Calculated properties

Crystal	Symmetry	Case	Theory	Result	expt.
Ga7BAs4Sb4	P1, no. 1	-	r2SCAN	cell length a 4.106 Å; lattice parameter b 7.063 Å; c-axis length 14.23 Å	-
rock-salt ZnO	Fm-3m	N substituting for O, 6.25% N	r2SCAN	cell length a 4.276 Å; ⟨d⟩ from the doped site to its 6 NNs 2.096 Å; relative change in volume per atom -0.167 %	-
Au3Cu2	P-3m1	-	PBEsol	cell length a 4.212 Å; c-axis length 5.210 Å; ρ 14.90 g/cm^3; ⟨dNN⟩ 2.570 Å; avg. distance from Au to its 6 NNs 2.632 Å	-
FePt2Ni	P4/mmm, no. 123	Cd-on-Ni substitution, 1 in 8	r2SCAN	cell length a 3.884 Å; c-axis length 3.658 Å; ⟨d⟩ from the doped site to its 12 NNs 2.768 Å; relative change in volume per atom 1.928 %	-
TaWSSe3	Cm, no. 8	-	r²SCAN+D3(BJ)	cell length a 26.28 Å; lattice parameter b 3.340 Å; c-axis length 5.793 Å	-
PdAl2	Fm-3m	Pb substituting for Al, 3.12% Pb	r2SCAN	cell length a 5.929 Å; ⟨d⟩ from the doped site to its 4 NNs 2.704 Å; relative change in volume per atom 1.338 %	-
GeSb2Se2Te2	Cm, no. 8	Bi-on-Te substitution (next to 3 Ge and 3 Sb), 1 in 12	r²SCAN+rVV10	cell length a 7.114 Å; lattice parameter b 4.125 Å; c-axis length 27.16 Å; ⟨d⟩ from the doped site to its 6 NNs 3.098 Å; relative change in volume per atom -0.490 %	-
UCu2As2	P-3m1	Ag substituting for Cu, 1 in 12	PBEsol	cell length a 4.020 Å; c-axis length 6.493 Å; ⟨d⟩ from the doped site to its 4 NNs 2.547 Å; relative change in volume per atom 1.284 %	-
Ag4TeO4S	P213, no. 198	As-on-S substitution, 1 in 4	r2SCAN	cell length a 8.759 Å; ⟨d⟩ from the doped site to its 4 NNs 1.699 Å; relative change in volume per atom 0.627 %	-
CrMnRu2	C2/m, no. 12	-	PBEsol	cell length a 5.909 Å; lattice parameter b 5.910 Å; c-axis length 2.931 Å; ρ 10.03 g/cm^3; ⟨dNN⟩ 2.552 Å; avg. distance from Cr to its 8 NNs 2.552 Å	-
Nb4Cu3	Cmmm, no. 65	Pt-on-Cu substitution, 1 in 12	r2SCAN	cell length a 4.968 Å; lattice parameter b 8.593 Å; c-axis length 5.028 Å; ⟨d⟩ from the doped site to its 4 NNs 2.530 Å; relative change in volume per atom 0.886 %	-
Fe7Pt6Pd	P4/mmm	-	PBEsol	cell length a 2.690 Å; c-axis length 25.95 Å	-
Zn3BeS2Te2	Pm, no. 6	-	HSE06	cell length a 6.911 Å; lattice parameter b 4.003 Å; c-axis length 6.965 Å; ρ 4.803 g/cm^3; ⟨dNN⟩ 2.313 Å; avg. distance from Zn to its 4 NNs 2.488 Å	-
PdAuSb2	-	(10-10) surface slab, about 15 Å thick	PBEsol	cell length a 4.258 Å; lattice parameter b 5.529 Å; ⟨dNN⟩ 2.724 Å; thickness d from the bottommost to the topmost atom 13.09 Å	-
RuAsP	P2/m, no. 10	-	r2SCAN	cell length a 5.277 Å; lattice parameter b 2.952 Å; c-axis length 6.059 Å	-
ZrTe3	P21/m	P substituting for Te (site 3 of 3), 1 in 24	r²SCAN+D3(BJ)	cell length a 5.903 Å; lattice parameter b 3.904 Å; c-axis length 10.26 Å; ⟨d⟩ from the doped site to its 4 NNs 2.780 Å; relative change in volume per atom -0.101 %	-
Nb2Mo3	R-3m, no. 166	-	r2SCAN	cell length a 4.525 Å; c-axis length 13.96 Å	-
In5Ga3P4As4	R3m, no. 160	Sb-on-P substitution (site 3 of 4), 1 in 12	r2SCAN	cell length a 4.149 Å; c-axis length 81.59 Å; ⟨d⟩ from the doped site to its 4 NNs 2.700 Å; relative change in volume per atom 1.437 %	-
SrPtGa	P-6m2, no. 187	-	r2SCAN	cell length a 4.311 Å; c-axis length 4.532 Å; ρ 8.024 g/cm^3; ⟨dNN⟩ 2.781 Å; shortest interatomic contact 2.489 Å	-
WC-type NbN	P-6m2	Fe substituting for Nb, 1 in 18	r2SCAN	cell length a 2.949 Å; c-axis length 2.860 Å; ⟨d⟩ from the doped site to its 6 NNs 2.269 Å; relative change in volume per atom -0.793 %	-
KLaO2	P63/mmc, no. 194	-	r2SCAN	cell length a 3.706 Å; c-axis length 12.55 Å	-
TiMo2TaSe8	Pmm2, no. 25	-	r²SCAN+rVV10	cell length a 3.375 Å; lattice parameter b 12.91 Å; c-axis length 5.890 Å	-
Ti2MnTe6	P-3m1, no. 164	-	r²SCAN+rVV10	cell length a 3.812 Å; c-axis length 19.47 Å	-
B2 RuSi	-	Ca-on-Ru substitution, 1 in 16	r2SCAN	cell length a 2.947 Å; ⟨d⟩ from the doped site to its 8 NNs 2.690 Å; relative change in volume per atom 3.411 %	-
α-TeO2	P41212	Cu substituting for Te, 1 in 16	r2SCAN	cell length a 4.812 Å; c-axis length 7.648 Å; ⟨d⟩ from the doped site to its 4 NNs 1.873 Å; relative change in volume per atom -2.059 %	-
TiSi2-type RuAl2	-	-	r2SCAN	cell length a 4.706 Å; lattice parameter b 7.979 Å; c-axis length 8.783 Å	a = 4.715 Å (on the paper's own axes)
AuSn3	C2, no. 5	-	PBEsol	cell length a 12.92 Å; lattice parameter b 11.62 Å; c-axis length 5.658 Å	-
Pd4Au3	-	(001) surface slab, about 10 Å thick ({110} on the underlying cubic axes)	PBEsol	cell length a 2.798 Å; lattice parameter b 3.946 Å; ⟨dNN⟩ 2.731 Å; thickness d from the bottommost to the topmost atom 8.251 Å	-
Ge18S18AsSe17	-	nanosheet	r2SCAN	cell length a 20.93 Å; lattice parameter b 22.10 Å; thickness d from the bottommost to the topmost atom 3.410 Å	-
L12 TiAl3	-	Ge-on-Al substitution, 1 in 24	r2SCAN	cell length a 3.956 Å; ⟨d⟩ from the doped site to its 12 NNs 2.800 Å; relative change in volume per atom -0.027 %	-
LaNiIn	P31m, no. 157	Zn-on-In substitution, 1 in 9	r2SCAN	cell length a 7.559 Å; c-axis length 4.014 Å; ⟨d⟩ from the doped site to its 12 NNs 3.114 Å; relative change in volume per atom -1.180 %	-
Ca2MgCu2	P-3m1	Pb substituting for Mg, 1 in 6	r2SCAN	cell length a 4.406 Å; ⟨d⟩ from the doped site to its 6 NNs 2.694 Å; relative change in volume per atom 0.493 %	-